Simulation summary

Compound & Space group & Functional & QSGW direct band gap [eV] & lab value \\
\hline
orthorhombic KTlBiF$_{6}$ & Pmmm, no. 47 & QSGW & 5.94 & - \\
β-NaFeO2-type lithium gallium disulfide & - & QSGW & 5.55 & band gap = 3.93 eV (300 K, optical absorption) \\